{"compound": "MoSe4Ta", "space_group": "P-6m2", "system": "As_Se (next to 3 Mo), 1 out of 16", "method": "PBE+D3(BJ)", "remark": "doubtful", "density of states within about 0.4 eV of the Fermi level [states/eV per atom]": 0.493}
{"compound": "Ag3Pb", "space_group": "Fm-3m", "method": "EAM (force field)", "shear modulus (Hill average) [GPa]": 12.30, "Young's modulus (Hill average) [GPa]": 35.31, "highest zone-centre vibration of the computed cell [cm⁻¹]": 124.4, "Poisson's ratio (Hill average)": 0.435}
{"compound": "YAuPb", "space_group": "F-43m", "method": "PBEsol", "formation energy [eV/atom]": -0.77}
{"compound": "CuNi", "space_group": "P4/nmm", "system": "(110) surface plane, slab thickness = 3.5 Å", "method": "MACE-MPA-0 (machine-learned potential)", "surface energy [J/m2]": 1.82}
{"compound": "Ta3CN2", "space_group": "Imm2", "system": "(010) surface, 9.0 Å film", "method": "r²SCAN", "density of states within about 0.2 eV of the Fermi level [states/eV per atom]": 0.464}
{"compound": "Ga3Ru", "space_group": "P4_2/mnm", "system": "(100) surface plane, slab thickness = 6.4 Å", "method": "LDA", "mean distance to the nearest neighbour [Å]": 2.415, "distance between the film's outermost nuclei [Å]": 5.051, "shortest distance between two atoms [Å]": 2.357}
{"compound": "CdCsF3", "space_group": "R-3m", "system": "Sr_Cs, 1 in every 8, with +3% equibiaxial strain parallel to (111) in the ordered crystal's frame", "method": "AM05", "remark": "doubtful", "substitution energy [eV]": -0.80}
{"compound": "As2Ga2InP", "space_group": "P3m1", "method": "PBE", "lattice constant a [Å]": 4.107, "lattice constant c [Å]": 10.12}
{"compound": "Ge2Si", "space_group": "I-4m2", "system": "(100) surface, 6.0 Å film, hydrogen-capped", "method": "vdW-DF2", "ionization energy [eV]": 5.01}
{"compound": "CdMg2O2Te2Zn", "space_group": "Pm", "method": "BLYP", "remark": "doubtful: it includes the strain energy of another functional's geometry", "formation energy [eV/atom]": -1.23}
{"compound": "Be", "space_group": "P6_3/mmc", "system": "neutral Vac_Be, 36-atom simulation cell, with respect to the elemental phases", "method": "PBE", "remark": "doubtful", "formation energy [eV]": 0.91, "lab value": "Be (hcp, P63/mmc): vacancy formation energy = 0.86 eV"}
{"compound": "AlN", "system": "slab cut parallel to the (110) plane, ~11 Å thick, outermost Al replaced by In", "method": "PW91", "electron affinity [eV]": 3.95}
{"compound": "In4AlP5", "space_group": "I-4", "system": "(100) surface, 13.9 Å film", "method": "PBE", "electron affinity [eV]": 3.36}
{"compound": "C2HfTa", "space_group": "R-3m", "system": "neutral Hf_Ta, 28-atom simulation cell, with respect to the elemental phases", "method": "LDA", "formation energy [eV]": -0.67}
{"compound": "LaScO3", "space_group": "R-3c", "method": "LAK", "formation energy [eV/atom]": -3.90}
{"compound": "beta-N4Sn3", "system": "(0001) surface plane, slab thickness = 6.9 Å", "method": "PBE+D3", "remark": "doubtful: it includes the strain energy of another functional's geometry", "surface energy [J/m2]": 1.64}
{"compound": "FeMnTe2", "space_group": "P-3m1", "method": "MACE-MPA-0 (machine-learned potential)", "remark": "without LO-TO splitting", "highest zone-center phonon frequency [cm-1]": 159}
{"compound": "CGeSi2", "space_group": "P3m1", "system": "(11-20) surface plane, slab thickness = 6.8 Å", "method": "PBE", "ionization energy [eV]": 4.34}
{"compound": "In4As3Sb", "space_group": "P-43m", "method": "LDA", "Vickers hardness (empirical estimate) [GPa]": 3.846, "longitudinal speed of sound in a polycrystal [km/s]": 3.949, "transverse speed of sound in a polycrystal [km/s]": 2.106, "elastic Debye temperature [K]": 227.7}
{"compound": "As4S3Se3", "space_group": "Cm", "system": "nanosheet, 2 monolayers", "method": "LDA", "remark": "doubtful", "ionization energy [eV]": 5.29}
{"compound": "A15 GaNb3", "system": "Hf_Nb, 1 out of 24", "method": "MACE-MPA-0 (machine-learned potential)", "substitution energy [eV]": -0.08}
{"compound": "Al2NbRu3", "space_group": "P-3m1", "method": "PBE", "formation energy [eV/atom]": -0.64}
{"compound": "CsCrS2", "space_group": "R-3m", "system": "(11-20) surface, 7.3 Å film", "method": "HSE06", "ionization energy [eV]": 3.78}
{"compound": "Mn3Sn", "space_group": "P63/mmc", "system": "(0001) surface, 6.5 Å film", "method": "PBE", "remark": "doubtful", "density of states within about 0.2 eV of the Fermi level [states/eV per atom]": 1.217, "spin polarisation near the Fermi level [%]": -10.39}
{"compound": "InN2Sc", "space_group": "R-3m", "system": "neutral Vac_In, simulation box of 28 atoms", "method": "r²SCAN", "remark": "doubtful: the moment doesn't fit the electron count, so bands are partly filled on this k-mesh", "net spin moment of the cell [μB]": 2.704, "largest spin moment on one atom [μB]": 0.257}
{"compound": "I4Li3Na", "space_group": "Pm-3m", "method": "LDA (VWN)", "remark": "doubtful: it includes the strain energy of another functional's geometry", "energy of mixing from NaI and LiI in the Fm-3m structure [meV/atom]": 21.39}
{"compound": "N6NbTa5", "space_group": "P-62m", "system": "(10-10) surface plane, slab thickness = 4.5 Å", "method": "PBEsol", "density of states within about 0.2 eV of the Fermi level [states/eV per atom]": 0.911}
{"compound": "Ga3NP2", "space_group": "P3m1", "system": "O_N, 1 out of 4", "method": "PBE", "remark": "doubtful: it includes the strain energy of another functional's geometry", "substitution energy [eV]": -2.50}
{"compound": "Hf3N4O6Zr3", "space_group": "Cm", "system": "substitutional vanadium impurity at the Hf site (site 3 of 3), 16.7% V substitution", "method": "LDA", "net spin moment of the cell [μB]": 1, "largest spin moment on one atom [μB]": 0.962}
{"compound": "Cu2HfSc", "space_group": "P4/mmm", "system": "(110) surface plane, slab thickness = 4.5 Å", "method": "PBEsol", "computed band gap [eV]": 0.00}
{"compound": "hcp Ag", "system": "(0001) surface plane, slab thickness = 14.1 Å", "method": "PBEsol", "computed band gap [eV]": 0.00, "lab value": "bulk Ag (Fm-3m): band gap = 0 eV (a metal, no gap)"}
{"compound": "Si2Sn", "space_group": "I4/mmm", "system": "neutral Sn_Si, simulation box of 27 atoms", "method": "PBEsol", "remark": "doubtful", "density of states within about 0.4 eV of the Fermi level [states/eV per atom]": 0.433}